Calculated properties

CsYHgSe3 (space group Cmcm) by rVV10 -> ΔHf -1.2 eV per atom
I4 S1 Tl6 (space group P4/mnc, #128), on the r2SCAN+rVV10 structure by G0W0@r2SCAN -> calculated band gap 2.6 eV [observed: band gap 2.04 eV]
vulcanite CuTe (space group Pmmn) by PBE+D3 -> sound velocity, longitudinal 3.09 km s⁻¹, transverse sound velocity 1.78 km s⁻¹, ΘD 209 K
CsSCN (space group Pnma) by BEEF-vdW -> lattice parameter a 8.311 Å, lattice constant b 6.574 Å, c 8.621 Å [observed: a = 7.978, b = 6.332, c = 8.332 Å (diffraction, on the paper's own axes)]
zinc-blende HgSe (space group F-43m) by MS2 -> G_iso 13.4 GPa, isotropic modulus of elasticity E 36.8 GPa, polycrystalline Poisson's ratio ν 0.378, single-crystal elastic constant C11 59.5 GPa, single-crystal elastic constant C12 45.4 GPa, single-crystal elastic constant C13 45.4 GPa [observed: shear modulus 14.8 GPa (isotropic average of measured elastic constants), Poisson's ratio 0.361 (isotropic average of measured elastic constants), C11 61 GPa (cubic), C12 44 GPa (300 K)]
Bi4 Ce3 Pd3 (space group I-43d, #220) by rVV10 -> magnetization M 0.0 μ_B/atom
As1 K3 S11 Ta2 (space group Cc, #9) by BLYP (remark: it relaxed far from the starting structure) -> atomic volume 29 Å³/atom [observed: volume 24.22 Å³/atom (100 K, diffraction)]
spinel LiTi2O4 by vdW-DF3-opt2 -> ΔHf -3.1 eV per atom
wurtzite zinc oxide, on the r2SCAN structure by CAM-B3LYP -> calculated band gap 5.6 eV [observed: band gap 3.3 eV (hexagonal)]
Sr(NO3)2 (strontium nitrate) (space group Pa-3, #205) by MS2 -> single-crystal elastic constant C33 45.8 GPa, single-crystal elastic constant C44 18.4 GPa, single-crystal elastic constant C66 18.4 GPa [observed: C44 14.6 GPa (single crystal, 293 K, ultrasonic)]
Cs1 In1 Te2 (space group C2/c, #15) by BEEF-vdW -> lattice parameter a 12.758 Å, lattice constant b 12.757 Å, c 18.722 Å, β angle 99.77 degrees
F6 Gd1 K3 (space group P2_1/c, #14) by LAK -> lattice parameter a 6.311 Å, lattice constant b 6.594 Å, c 10.695 Å, β angle 123.69 degrees [observed: a = 6.376, b = 6.592 Å (single crystal, single-crystal X-ray diffraction, on the paper's own axes)]
SiP2O7 (silicon pyrophosphate) (space group Pa-3, #205) by RPBE (remark: the highest polar mode's) -> frequency of the q = 0 transverse optical mode 1141 cm-1
PbSiO3 (space group P2/c) by HSE -> lattice parameter a 11.354 Å, lattice constant b 7.113 Å, c 13.101 Å, β angle 119.86 degrees [observed: a = 11.195, b = 7.037 Å (single crystal, single-crystal X-ray diffraction, on the paper's own axes)]
LaAl (space group Cmcm) by HSE06+D3 -> lattice parameter a 9.289 Å, lattice constant b 7.627 Å, c 5.622 Å
2H-molybdenum diselenide by r²SCAN -> static dielectric constant 12 [observed: static permittivity 17.8 (2H, in the basal plane, infrared reflectivity)]
portlandite slaked lime by BLYP -> lattice parameter a 3.656 Å, c 5.211 Å [observed: a = 3.593, c = 4.909 Å (portlandite (CdI2 type), 299 K, X-ray diffraction)]
KIO4 (space group I41/a) by revPBE (remark: of the electrons alone, at long wavelengths) -> real part of the refractive index 1.55, refractive index anisotropy (Δn) 0.0214 [observed: refractive index 1.6205 (tetragonal, at 589 nm)]
Ir1 Zr1 (space group Pm-3m, #221) by r²SCAN -> cohesive energy per atom 7.23 eV per atom
Tl6SeI4 (thallium selenoiodide) (space group P4/mnc, #128) by r2SCAN-L -> lattice parameter a 9.381 Å, c 9.892 Å [observed: a = 9.18, c = 9.68 Å]
A15 Cr3Ga (space group Pm-3n, #223) by PET-OMATPES (a learned potential that was trained on r2SCAN), at its own relaxed structure and not DFT's -> ΔHf 0.0 eV per atom [observed: formation enthalpy -47.1 kJ/mol (give or take 0.019, by high-temperature direct synthesis calorimetry)]
antifluorite diberyllium boride by r²SCAN -> bulk modulus 147 GPa [observed: bulk modulus 126 GPa (ceramic, ultrasonic velocity)]
CsSnI3 (cesium tin iodide) (space group Pnma, #62) by r2SCAN+D4 (remark: it relaxed far from the starting structure) -> atomic volume 46 Å³/atom [observed: volume 43.59 Å³/atom (300 K, diffraction)]
Nd4InSbS9 (space group P43212) by r²SCAN -> ΔHf -1.8 eV per atom